DFT results

Crystal	Functional	Computed maximum bandgap in the neighbourhood of the Fermi energy [eV]	Computed HOMO-LUMO gap [eV]	observed
delafossite AgO2Rh	r2SCAN0	3.147	3.147	optical gap 1.7 eV (the onset of absorption, at an unstated temperature, by diffuse reflectance, on a powder in KBr)